Computed values

Measurements on Ba3NiTa2O9 (P-3m1) find a volume of 13.53 Å³/atom (diffraction). r2SCAN+U predicts that trigonal Ba₃NiTa₂O₉ in P-3m1 has an average volume per atom of 13.6 Å³ per atom.
HSE06 gives tetragonal Ag₂GaBS₄ in I-4 a calculated direct band gap of 3.00 eV and a calculated Eg (with SOC) of 2.86 eV.
r²SCAN gives Cu3Au-type Zr₃In a density of 7.24 g cm⁻³, a decomposition energy ΔEd (compound minus competing phases) of -42 meV/atom, an atomization energy per atom of 5.16 eV atom⁻¹ and a DOS at the Fermi level of 0.70 per eV per atom.
r²SCAN gives cubic La₄Os₆O₁₉ in I23 a density of 8.97 g cm⁻³, a decomposition energy ΔEd (compound minus competing phases) of -27 meV/atom, an atomization energy per atom of 6.18 eV atom⁻¹ and a DOS at the Fermi level of 0.03 per eV per atom.
Measurements on Zr3O (R-3c) find a volume of 17.83 Å³/atom (diffraction). r²SCAN predicts that orthorhombic Zr₃O in Cmmm has an average volume per atom of 17.8 Å³ per atom.
r2SCAN+rVV10 predicts that the (111) surface of SiS in Pnma has a surface formation energy of 0.26 J/m^2.
strained cells' levels (r2SCAN, without spin-orbit coupling) gives HgZn2Se3 in Imm2 (temperature: 300, bands: hse06, carriers: holes, doping: 19) a DP constant for holes of 2.3 eV.
r2SCAN+U with the gap of HSE06, with independent particles gives gamma-Fe₂WO₆ a thin-film extinction coefficient (k) at λ = 365 nm of 0.24 and an optical constant n of the film at a wavelength of 365 nm of 3.08.
Boltzmann equation in the hybrid HSE06, with Ti's mass set to 91.2 predicts that orthorhombic Ti₃O₃N₂ in Cmcm (temperature: 300, grain: 20, mass of: Ti, mass: 91.2) has a proportion of lattice thermal conductivity due to interband phonon tunnelling at 300 K (Boltzmann transport, HSE06, modified mass for one element) of 5.85 %, a HSE06-BTE ratio of four-phonon to total scattering for heat-conducting modes at T = 300 K, with the mass of one atomic species altered of 7.9 %, a phonon mean free path at 50% cumulative lattice thermal conductivity at 300 K (BTE, HSE06, one element's mass changed) of 58.2 nm, a κL along a at 300 K (HSE06 BTE, one element's mass changed) of 10.49 W/(m·K), a lattice thermal conductivity along the b axis at 300 K from the Boltzmann transport equation in HSE06 with the atomic mass of one element changed of 7.67 W/(m·K) and a HSE06 phonon thermal conductivity in the c direction at 300 K from the Boltzmann transport equation with the mass of one atomic species changed of 9.92 W/(m·K).
HSE06, on the structure from r2SCAN+U predicts that orthorhombic Cr₅O₁₂ in Pbcn has a high-frequency dielectric constant of 4.71.
HSE06 gives trigonal Li₂Ti₇Nb₆O₃₀ in P3 an average volume per atom of 11.8 Å³ per atom.
r²SCAN gives tetragonal SrGa₂Al₂ in I4/mmm an electrical resistivity due to phonon scattering at 300 K in the direction of highest conductivity (r²SCAN plus any spin-orbit coupling correction) of 20.15 μΩ cm.
r²SCAN gives monoclinic Pr₈Ru₃Ir₂ in C2/m an average volume per atom of 29.2 Å³ per atom.
r2SCAN+DMFT at 600 K with a fixed double counting gives D8₈ Mn₅Si₃ a relative change in ρ at one-tenth of the assumed scattering rate of 9 % and an electronic thermal conductivity κe in the paramagnetic state at 600 K from DMFT of 8.7 W/(m·K).
r2SCAN+rVV10 gives cubic ordered Ga₀.₁₂₅Al₀.₈₇₅P in F-43m a density of 2.57 g cm⁻³, a decomposition energy ΔEd (compound minus competing phases) of 1 meV/atom and an atomization energy per atom of 4.30 eV atom⁻¹.
HSE06 predicts that rhombohedral CaHgO₂ in R-3m (temperature: 300) has a κph at 300 K along the most thermally conductive direction, from the BTE at the HSE06 level of 18.42 W/(m·K), a mean lattice contribution to the thermal conductivity at 300 K with all elements monoisotopic (Boltzmann equation, HSE06) of 14.10 W/(m·K), a four-phonon scattering fraction for heat-carrying phonons at 300 K (BTE, HSE06) of 5.8 %, a phonon mean free path at 50% cumulative lattice thermal conductivity at 300 K (BTE, HSE06) of 49.8 nm, a lattice contribution to the a-axis thermal conductivity at 300 K (HSE06 + BTE) of 11.66 W/(m·K) and a lattice thermal conductivity along the b axis at 300 K from the Boltzmann transport equation with HSE06 of 11.66 W/(m·K).
Meep, on r2SCAN with the gap of HSE06 gives trigonal SrZn₇O₈ in P3m1 an efficiency of one zone of a flat lens at a wavelength of 532 nm of 29.1 %.
HSEsol gives cubic ordered Cd₀.₇₅Zn₀.₂₅Te in P-43m (remark: without LO-TO splitting) a top zone-centre optical mode of 168 cm⁻¹.
AMSET without the carriers' screening of phonons (r2SCAN's bands fitted to HSE06's, with spin-orbit coupling) predicts that sulvanite-type Cu₃VTe₄ in P-43m has a μn from AMSET at 900 K and 10¹⁹ electrons/cm³ of 12 cm2/V·s.
r2SCAN+rVV10 predicts that CaMg2As2 in P-3m1 has a net spin moment of 0.00 μ_B/atom.
r²SCAN gives hexagonal ScMgIn in P6₃/mmc a net spin moment of 0.00 μ_B/atom.
r²SCAN gives orthorhombic SrSc₂Te₄ in Pnma a net spin moment of 0.00 μ_B/atom.
r²SCAN gives a trigonal GaTiO₃(10-11) slab in P-31m a surface formation energy of 0.78 J/m^2.
BSE on r2SCAN predicts that monoclinic Cd₃(AsO₄)₂ in P2₁/c has an O K-edge linear dichroism of 2.19 Mb.